First-principles data

Crystal  Space group  Method  Cell volume per atom [Å^3/atom]  experiment
orthorhombic Fe3Ga  #63  DFT (PBEsol)  11.8  Fe3Ga (Pm-3m): volume 12.45 Å³/atom (diffraction)